First-principles data

r2SCAN+U+rVV10 predicts that C7H10CoN2O11 (P-1) has a B0 of 26 GPa.
r2SCAN+U gives MgMn2O4 (magnesium manganite) (Cm) an elastic tensor component C11 of 264 GPa, an elastic tensor component C12 of 126 GPa, an elastic tensor component C13 of 94.4 GPa, an elastic tensor component C22 of 257 GPa, an elastic tensor component C23 of 114 GPa and an elastic tensor component C33 of 283 GPa.
DFT (r2SCAN) predicts that MnNiPtZn (I-4m2) has a logarithmic volume derivative of the magnetic moment of 0.49 and a bulk modulus B of 172 GPa.
DFT (r2SCAN) predicts that La2ZnSi3 (Fmmm) has an absorptive part of the interband relative permittivity at 3 eV of 15 and an absorptive part of the interband relative permittivity at 5 eV of 8.1.
DFT (r2SCAN) predicts that MgSc6Te2 (P-62m) has an absorptive part of the interband relative permittivity at 0.5 eV of 49, an absorptive part of the interband relative permittivity at 0.75 eV of 29, an absorptive part of the interband relative permittivity at 1 eV of 27, an absorptive part of the interband relative permittivity at 1.25 eV of 22, an absorptive part of the interband relative permittivity at 1.5 eV of 22 and an absorptive part of the interband relative permittivity at 2 eV of 12.
r2SCAN+U gives GeNi4O8V (I-4m2) a formation energy per atom of -1.7 eV per atom.
DFT (r2SCAN) predicts that AlIrO6Sc (P-31c) has an elastic tensor component C11 of 355 GPa, an elastic tensor component C12 of 147 GPa, an elastic tensor component C13 of 127 GPa, an elastic tensor component C33 of 224 GPa, an elastic tensor component C44 of 99.3 GPa and an elastic tensor component C15 of 10.5 GPa.
r2SCAN+U predicts that CoFe2V3(PO4)6 (P1) has a mean atomic volume of 12 A^3/atom.
hybrid DFT (HSE06) gives Li2CaPaF8 (I-4) a magnitude of the largest Pa magnetic moment within atomic spheres of 0.82 Bohr magnetons.
r2SCAN+rVV10 gives C9H14BrN (P21) a 4p-projected electron count per Br site in the occupied bands of 5.7 and a VBM-referenced center of mass of the occupied Br 4p partial DOS of -0.65 eV.
DFT (r2SCAN) gives Cu2LaNaP2 (P-3m1) a zz component of the P electric-field-gradient tensor in its principal axis system of -1.48 ×10²¹ V/m² and a phosphorus electric field gradient (EFG) asymmetry parameter of 0.00.
DFT (r2SCAN) gives Fe3MnTi2 (R-3m) an average Ti Bader charge of 1.25 e, an average Mn Bader charge of -0.42 e and an average Fe Bader charge of -0.69 e.
r2SCAN+rVV10 gives Fr2P2Si (Ibam) an average Bader volume per Fr atom of 43.0 Å^3, an average Bader volume per Si atom of 9.3 Å^3 and an average Bader volume per P atom of 37.1 Å^3.
r2SCAN+rVV10 gives Br5ClTl3 (C2/m) a zz component of the Cl electric-field-gradient tensor in its principal axis system of -12.9 ×10²¹ V/m², a chlorine electric field gradient (EFG) asymmetry parameter of 0.22, a Cl NQCC (absolute value) of 25.5 MHz and a highest-frequency Cl NQR line of 12.9 MHz.
DFT (r2SCAN) predicts that Fe6GeV (P4/mmm) has a B0 of 137 GPa.
DFT (r2SCAN) predicts that Pd3PtSr2Zn4 (P-4m2) has an average Bader volume per Sr atom of 18.4 Å^3, an average Bader volume per Pd atom of 23.7 Å^3, an average Bader volume per Pt atom of 24.8 Å^3 and an average Bader volume per Zn atom of 15.8 Å^3.
DFT (r2SCAN) gives CLa2ScSn (P4/mmm) a calculated Eg (with SOC) of 0.00 eV.
DFT (r2SCAN) gives cubic double perovskite Ba2GdO6Ru an energy separation to the next valence band of the same spin of 0.22 eV.
DFT (r2SCAN) gives NaO12P4Sm (P21/c) a mean atomic volume of 13 A^3/atom. As measured, it has a volume of 12.88 Å³/atom (293 K, diffraction).
r2SCAN+U gives TlPuSn2I8 (P2/m) a 6s-projected electron count per Tl site in the occupied bands of 2.0, a VBM-referenced center of mass of the occupied Tl 6s partial DOS of -4.17 eV, a 6p-projected electron count per Tl site in the occupied bands of 1.0, a 6d-projected electron count per Pu site in the occupied bands of 2.0, a 5f-projected electron count per Pu site in the occupied bands of 5.3 and a VBM-referenced center of mass of the occupied Pu 5f partial DOS of -1.40 eV.
DFT (r2SCAN) gives Ni3Pd2Pt6 (P-1) a plasma frequency of 4.17 eV, a vF,rms of 3.33 ×10⁵ m/s, a ρλ of 11.7 ×10⁻¹⁶ Ω m², a minimum plasma frequency of 3.59 eV, a maximum plasma energy ħω_p of 4.64 eV and a product of bulk resistivity and mean free path (ρ0λ) along the optimal axis of 10.4 ×10⁻¹⁶ Ω m².
DFT (r2SCAN) predicts that CClN2Pm (P21/m) has a formation energy per atom of -1.4 eV per atom.
r2SCAN+rVV10 predicts that Ce2Se3Te (Pma2) has a calculated band gap of 0.0 eV.
DFT (r2SCAN) predicts that F8Gd2Ra (C2/m) has an effective density of states in the valence band at 300 K of 1.3e+20 per cm³, an energy separation to the next valence band of the same spin of 0.11 eV and an absolute VBM↑–VBM↓ separation of 0.40 eV.
DFT (r2SCAN) gives InMgSn6 (P4/mmm) a worst-axis resistivity scaling figure of merit ρ0 × λ of 10.3 ×10⁻¹⁶ Ω m².
DFT (r2SCAN) gives Au4ZnAl2 (Pbam) a CIE 1976 lightness of 83, a CIE 1976 a* coordinate of 0.00, a CIE 1976 b* coordinate of -3 and a CIE 1976 a,b chroma of 3.
DFT (r2SCAN) predicts that AgPdSnS4 (Imma) has a Pd-projected spin moment magnitude from a calculation with spin-orbit coupling of 0.15 Bohr magnetons.
DFT (r2SCAN) predicts that Au4CuSi (P-1) has an elastic tensor component C44 of 34.8 GPa, an elastic tensor component C55 of 25.6 GPa, an elastic tensor component C66 of 27.7 GPa, an elastic tensor component C14 of -4.8 GPa, an elastic tensor component C15 of 6.6 GPa and an elastic tensor component C16 of -3.8 GPa.
DFT (r2SCAN) predicts that Al3IrPt2Zr3 (P-62m) has a DOS at the Fermi level of 0.59 per eV per atom.
DFT (r2SCAN) predicts that LiRuSn4 (I4/mcm) has an average Bader volume per Li atom of 3.5 Å^3, an average Bader volume per Ru atom of 21.0 Å^3 and an average Bader volume per Sn atom of 24.9 Å^3.
DFT (r2SCAN) predicts that Cu2MgZr2 (P42/mnm) (remark: metallic, and in good metals electrons carry most of the heat) has a Pugh's ratio B/G of 2.64, a vl of 5.08 km s⁻¹, a S-wave velocity VS of 2.55 km s⁻¹, a mean sound velocity vm of 2.86 km s⁻¹, a Debye temp. of 325 K and an amorphous limit of the lattice thermal conductivity of 0.83 W/m-K.
DFT (r2SCAN) gives IrScY (Pnma) an optical reflectivity R at 450 nm of 48 %, an optical reflectivity R at 550 nm of 43 %, an optical reflectivity R at 633 nm of 47 % and an optical reflectivity R at 650 nm of 48 %.